Computed values

In2GaAlN4 in P3m1, P3m1 site ordering, fraction of unlike pairs = 40% | PBEsol | V/N: 13.1 Å³/atom
Tl2Ga2SbBi3 in Pm, (001) biaxial strain, ε = -2.4% | PBEsol | maximum first-shell bond length around gallium: 3.105 angstrom
Cs2AuAlI6 in P4/mmm | PBEsol (remark: doubtful: it includes the strain energy of another functional's geometry) | formation enthalpy: -1.04 eV/atom
silicon carbide in Cm | r2SCAN | V/N: 10.5 Å³/atom; vs expt.: SiC (R3m): volume = 10.36 Å³/atom (diffraction)